DFT results

compound; space group; system; theory; remark; result; observed
In2W2PSi; Amm2, No. 38; -; PBE+D3(BJ); -; "ρ_calc 9.840 g/cm³; mean NN distance 2.573 Å; cell parameter a 3.080 Å; b lattice parameter 3.256 Å; lattice parameter c 22.09 Å; Si-site bond length averaged over the 5 nearest neighbours 2.576 Å"; -
fluorite-type SnO2; Fm-3m; -; AM05; -; volume 11.0 Å^3/atom; SnO2 (P42/mnm): volume 11.92 Å³/atom (diffraction)
Ga2PAs; R3m; on the lattice of In2PAs; GFN1-xTB (tight binding); -; "elastic stiffness coefficient c44 23.95 GPa; ν (Hill average) 0.149; aggregate compressional wave velocity VP 4.049 km s⁻¹; vt (polycrystal) 2.599 km s⁻¹; Debye characteristic temperature from elastic data 282.5 K"; -
CuGe2SnO5; P3m1, No. 156; +0.75% [1-100] uniaxial strain; DFT (LDA); -; density of states within about 0.2 eV of the Fermi energy 0.285 states/eV per atom; -
ordered In0.5Ga0.5As; P3m1, No. 156; -; revTPSS; -; formation energy from the elements -0.20 eV per atom; -
NbZrHfN3; P3m1, No. 156; -; DFT-PBE; -; "cell parameter a 3.203 Å; lattice parameter c 7.801 Å; ρ_calc 9.697 g/cm³; mean NN distance 2.241 Å"; -
In2SbCl; Pmn21, No. 31; [010] axis strained by +2%, remaining dimensions unchanged; TPSS; -; theoretical energy gap 0.29 eV; -
SbPF10; P-1; -; SevenNet-l3i5 (machine-learned potential); doubtful: it includes the strain energy of another functional's geometry; formation energy from the elements -2.38 eV per atom; -
ordered LiGa0.5Al0.5O2; C2/m, No. 12; under biaxial strain of +2% in the (001) plane, other dimensions fixed; DFT-PBE; -; theoretical minimum direct band gap 4.447 eV; -
tetragonal SrTiO3; I4/mcm; +1.5% biaxial strain in the (001) plane, other dimensions held; rigid-ion Morse (force field); doubtful; "E_strain 6.138 meV per atom; average of the two in-plane principal stresses (tension taken as positive) 5.202 GPa"; -
Au4In7Sn; P-43m; -; DFT-PBE; -; theoretical energy gap 0.00 eV; -
ordered Sn0.25Si0.75O2; P3, No. 143; -; DFT-r2SCAN; doubtful; reciprocal of the direction-averaged inverse hole effective mass 2.381 m₀; -
AlB2N3; Fmm2, No. 42; -; r2SCAN+rVV10; -; "cell parameter a 6.350 Å; b lattice parameter 8.124 Å; lattice parameter c 4.668 Å; ρ_calc 2.499 g/cm³; mean NN distance 1.512 Å; minimum first-shell distance around Al 1.781 Å"; -
SnTaBa2O6; P4/mmm, No. 123; -; DFT-r2SCAN; doubtful; density of states within about 0.2 eV of the Fermi energy 0.100 states/eV per atom; -
SnGeScSb3Te8; Pm, No. 6; -; WC; -; theoretical energy gap 0.00 eV; -
Na2HgI4; I-4; -; DFT-PBEsol; -; volume 41.7 Å^3/atom; -
In5AlP6; P-4m2; at 3 GPa; vdW-DF; doubtful: the result may owe much to the strain of another method's geometry; theoretical energy gap 1.40 eV; -
ZrCrO3; Pnma, No. 62; -; HSEsol; not the ground state; theoretical energy gap 2.02 eV; -
Nb; Im-3m; -; revPBE; -; "density of states within about 0.2 eV of the Fermi energy 1.558 states/eV per atom; average Fermi velocity 5.445 10⁵ m/s; elastic stiffness coefficient c11 246.7 GPa; elastic stiffness coefficient c12 129.6 GPa"; C11 253 GPa (bcc), C12 139 GPa (bcc, single crystal)
VTe2; -; ultrathin sheet; DFT-PBE; doubtful; "density of states within about 0.2 eV of the Fermi energy 0.626 states/eV per atom; largest on-site spin moment 0.697 μ_B"; -
ordered GaP0.8As0.2; R3m, No. 160; [1-100] axis strained by +1.6%, remaining dimensions unchanged; DFT-PBEsol; -; "mean NN distance 2.369 Å; minimum first-shell distance around Ga 2.358 Å; longest center-to-vertex distance in the Ga coordination polyhedron 2.451 Å"; -
TiNbC2; P4/mmm; -; DFT-PBEsol; -; volume 10.5 Å^3/atom; -
ZnMg2Cl6; C2/m, No. 12; -; PET-OMAD-S+D3(BJ) (machine-learned potential); -; bulk modulus 26 GPa; -
ZnAl2HfO6; P-3m1; -; MACE-MPA-0+D3(BJ) (machine-learned potential); -; bulk modulus 130 GPa; -